Task: estimate the GGA-PBEsol result for Hf3N2 [R3m] (-0.75% biaxial strain in the (0001) plane).
Answer: calculated energy gap 0.00 eV

Task: estimate the B3LYP result for HfTiZr2O8 [I-42m] ((001) biaxial strain, ε = +2.25%).
Answer: calculated minimum direct band gap 5.335 eV

Task: estimate the GGA-PBEsol result for BaSr2Nb3O9 [P4/mmm] (remark: doubtful).
Answer: near-Fermi-level density of states (DOS, window half-width ≈ 0.4 eV) 0.233 states/eV per atom

Q: What does GGA-PBE give for TiNiGe [Pnma]?
A: The net magnetization is 0.00 μ_B/atom.

Q: What does rigid-ion Morse (force field) give for Ca2SrTi3O9 [Amm2] (remark: doubtful; without LO-TO splitting)?
A: The top zone-centre optical mode is 805 cm⁻¹.

Q: What does SevenNet-0 (machine-learned potential) give for NiZrO3 [R-3]?
A: The K0 is 136 GPa.

Q: What does PBE+D3(BJ) give for 3R-MoSSe ((0001) biaxial strain, ε = -2%)?
A: The lattice constant a is 3.153 Å, the c is 18.68 Å, the mass density is 6.413 g/cm^3, the average distance from each atom to its closest neighbor is 2.431 Å, the minimum first-shell coordination distance d_min of Mo is 2.390 Å and the longest Mo–X distance (X = first-shell neighbor) is 2.514 Å.

Task: estimate the GGA-PBE result for NbSe2Br2 [C2/m] ((001) biaxial strain, ε = +2.4%) (remark: doubtful).
Answer: reciprocal of the direction-averaged inverse hole effective mass 1.520 m_e

Task: estimate the rev-vdW-DF2 result for WMoS2Se2 [Pm] (+3% biaxial strain in the (001) plane).
Answer: mean atomic volume 20.2 Å³ per atom

Q: What does MACE-MPA-0+D3(BJ) (machine-learned potential) give for Ba2SrTi3O9 [P3m1] (uniaxial [1-100] strain of +1%)?
A: The mean atomic volume is 12.8 Å³ per atom.

Q: What does r²SCAN give for chalcopyrite CuInSe2 [I-42d] (+1.5% uniaxial strain along [110])?
A: The calculated energy gap is 0.00 eV.
Measurements on unstrained CuInSe2 (chalcopyrite, I-42d) find a band gap of 1.04 eV (single crystal, 300 K, spectroscopic ellipsometry).

Task: estimate the GGA-PBE result for BaSrOSe [P4/mmm].
Answer: mass density 4.798 g/cm^3, average distance from each atom to its closest neighbor 2.958 Å, lattice constant a 4.184 Å, c 6.325 Å and average distance from the Se site to its 6 nearest neighbors 3.027 Å